Simulation summary

According to PET-OMat-S (machine-learned potential), BaCaPb4 [Pnma] (+4.5% biaxial strain in the (010) plane) has an E_strain of 20.81 meV atom⁻¹ and a mean in-plane stress σ_∥ (positive = tensile) of 1.932 GPa.
At the r²SCAN+D3(BJ) level, Bi2Hg3S2Cl8 [C2/m, No. 12] (biaxially strained by +1.6% in the (100) plane) shows a calculated minimum direct band gap of 3.422 eV. Experiment gives unstrained Bi2Hg3S2Cl8 (C2/m) a band gap of 3.26 eV (optical measurement).
According to DFT-PBEsol, FeCu2 [Fmmm] (-0.75% biaxial strain in the (001) plane) (remark: not the ground state) has a maximum first-shell Cu–neighbour separation r_max of 2.562 Å and a perpendicular strain ε_⊥ along the (001) normal of 0.984 %.
According to DFT-PBEsol, CuLaN3 [R-3m, No. 166] has a formation energy per atom of 0.28 eV/atom.
At the DFT (r2SCAN) level, Sr2LiAgIn4Sn2 [Amm2] shows a density of states within about 0.2 eV of the Fermi energy of 0.175 states/eV per atom.
According to hybrid DFT (HSE06), ilmenite-type ZnSnO3 [R-3] (+2.25% shear strain between [11-20] and [0001]) has an E_onset (α = 10 μm⁻¹) of 4.552 eV, a reflectivity R(λ = 589 nm) of 10.59 %, a n(589 nm) of 1.965, a k at 589 nm of 0.000, a n(193 nm) of 2.164 and a k at 193 nm of 0.414.
At the r²SCAN+rVV10 level, Ga2Co4FeMn [R3m, No. 160] (ordering with R3m symmetry, 50% of pairs unlike) (remark: doubtful: it includes the strain energy of another functional's geometry) shows an E_rel (reference: R-3m ordering, 100% unlike pairs) of 46.28 meV atom⁻¹.
At the OFR2 level, InCoSr [Pnma, No. 62] shows a density of states within about 0.4 eV of the Fermi energy of 1.107 states/eV per atom.
At the vdW-DF2 level, Nb4Ti2ZrHfGe4 [Amm2, No. 38] (external pressure of 16 GPa) shows a calculated band gap of 0.00 eV.
At the DFT-PBEsol level, In5Ta4Zn [P4/mmm, No. 123] (with the lattice vectors of ZnZr4In5) shows a density of states within about 0.2 eV of the Fermi energy of 0.745 states/eV per atom.
According to DFT (LDA), SnCuAgY [F-43m, No. 216] has a density of states within about 0.2 eV of the Fermi energy of 0.286 states/eV per atom.
At the DFT (r2SCAN) level, Au6Si2O7 [P2/c, No. 13] shows a calculated band gap of 0.00 eV.
At the DFT (r2SCAN) level, Al2BiLaO6 [P-3m1, No. 164] (with the lattice vectors of LaYAl2O6) shows an average nearest-neighbor distance of 1.932 Å and a ⟨d⟩ from the Bi site to its 6 NNs of 2.330 Å.
At the DFT (r2SCAN) level, SnCdAu2S4 [I-42m, No. 121] shows a D_calc of 6.476 g/cm^3, an average nearest-neighbor distance of 2.474 Å, a cell parameter a of 5.792 Å and a ⟨d⟩ from the Au site to its 4 NNs of 2.500 Å.
According to DFT (r2SCAN), cotunnite (PbCl2) [Pnma, No. 62] has a mean atomic volume of 26.7 Å^3/atom. When it is measured, the volume is 25.91 Å³/atom (diffraction).
At the hybrid DFT (HSE06) level, Co [Cmcm, No. 63] (NM calculation) shows a calculated band gap of 0.00 eV. Measurements on Co (P63/mmc) find a band gap of 0 eV (a metal, no gap).